Computed values

K2SeI4 (space group I4/mmm), +2.25% shear strain between [001] and [110] / DFT-HSE06 / calculated bandgap energy: 2.2 eV
Ca1 La1 Zn1 (space group I4mm, tetragonal) / DFT-PBEsol (remark: without LO-TO splitting) / ω_max(Γ): 151 cm^-1
K1 O2 Rh1 (space group P63/mmc, hexagonal) / DFT (LDA) / calculated minimum direct band gap: 1.456 eV
delafossite CuGaO2 (space group R-3m), at 7.5 GPa / DFT-r2SCAN (remark: without LO-TO splitting) / ω_max(Γ): 762 cm^-1; vs measured: CuGaO2 (rhombohedral delafossite, R-3m) at ambient pressure: highest zone-centre phonon = 729 cm⁻¹ (Raman spectroscopy)
C4 Mo1 Si1 V2 (space group P3m1, trigonal) / DFT-r2SCAN (remark: without LO-TO splitting) / ω_max(Γ): 739 cm^-1
La2RhNiB2N2 (space group P-4m2) / DFT-PBEsol / enthalpy of formation: -1.1 eV/atom
Sr2CAs2ClBr (space group Cm), -1% uniaxial strain along [010] / DFT (LDA) / calculated minimum direct band gap: 1.401 eV
Cd4 S3 Se2 Zn1 (space group R3m, rhombohedral) / PET-OMAD-S (machine-learned potential) (remark: without LO-TO splitting) / ω_max(Γ): 314 cm^-1
CuPN2 (space group I-42d) / r²SCAN-L / atomic volume: 10 A^3/atom
Cu2 Sr1 Zn1 (space group R-3m, rhombohedral) / r²SCAN+D3(BJ)-ATM / density of states N(E) averaged over approximately E_F ± 0.2 eV: 0.419 states/eV per atom / mean carrier speed at the Fermi energy: 7.427 10⁵ m/s
As1 Ba1 O6 Rh1 (space group P312, trigonal) / LDA+SOC / net magnetization: 0.0 μ_B/atom
Cu1 Ir1 Sr1 Zn1 (space group R3m, rhombohedral) / MACE-MPA-0 (machine-learned potential) / lowest optical phonon frequency at Γ (imaginary shown as negative): 63.36 cm^-1
AlB2-type hafnium diboride / DFT-PBEsol / D_calc: 11.38 g/cm^3 / mean nearest-neighbour (NN) spacing: 2.036 angstrom / a-axis length: 3.128 angstrom / c lattice constant: 3.445 angstrom / mean separation ⟨d⟩ between hafnium and its 12 closest neighbors: 2.496 angstrom; vs measured: density = 11.2 g/cm³ (AlB2 type, X-ray density), a = 3.141 Å (hexagonal)
AlZr3 (space group P-6m2), on the lattice of MgZr3 / DFT (LDA) / density of states N(E) averaged over approximately E_F ± 0.2 eV: 1.399 states/eV per atom / mean carrier speed at the Fermi energy: 2.372 10⁵ m/s
TaRhNi (space group P63/mmc) / LAK / enthalpy of formation: -0.4 eV/atom
HfRhPt (space group Imm2) / DFT-r2SCAN / D_calc: 15.95 g/cm^3 / mean nearest-neighbour (NN) spacing: 2.759 angstrom / a-axis length: 3.032 angstrom / b-axis length: 3.633 angstrom / c lattice constant: 9.008 angstrom / mean bond length between the Hf site and its 12 nearest neighbours: 2.863 angstrom
C2 Ge2 Ti3 V1 (space group P3m1, trigonal) / DFT-HSE06 / calculated bandgap energy: 0.0 eV
cadmium diarsenide (space group I4122, tetragonal), -4.5% biaxial strain in the (110) plane, other dimensions held / optPBE-vdW / strain energy: 39.50 meV atom⁻¹ / mean in-plane stress (negative in compression): -5.756 GPa
Au1 Nb3 (space group Cmmm, orthorhombic) / DFT-HSE06 / density of states N(E) averaged over approximately E_F ± 0.2 eV: 0.610 states/eV per atom / mean carrier speed at the Fermi energy: 4.993 10⁵ m/s
HgInAlTe4 (space group I-4) / PET-MAD-S 1.6 (machine-learned potential) / K_0: 27 GPa
ruthenium monosilicide (space group Cmcm, orthorhombic), on the lattice of PtSi / DFT-r2SCAN / density of states N(E) averaged over approximately E_F ± 0.2 eV: 0.841 states/eV per atom / mean carrier speed at the Fermi energy: 4.091 10⁵ m/s / Drude plasma energy ħω_p averaged over directions: 5.481 eV / product of resistivity and electron mean free path, averaged over directions: 8.633 10⁻¹⁶ Ω m²
Be3 Hg2 Se3 Te2 (space group Cm, monoclinic) / mTASK / electron effective mass m*: 0.24 m₀
As1 Bi1 Pb2 Sb2 Zn2 (space group P1, triclinic) / PET-MAD-S 1.6 (machine-learned potential) / Hill shear modulus: 18.72 GPa / Hill-averaged Young's modulus: 49.24 GPa / highest phonon frequency at q = 0 for the cell used in the calculation: 230.8 cm^-1 / ΔE_mix vs. Cc ZnPbAsSb and Cc ZnPbBiSb: 3.525 meV atom⁻¹ / Voigt-Reuss-Hill Poisson ratio ν_VRH: 0.315 / longitudinal wave velocity of the polycrystalline aggregate: 3.150 km/s
ordered Ge0.25Si0.75 (space group P-3m1, trigonal) / DFT-HSE06 / calculated minimum direct band gap: 1.311 eV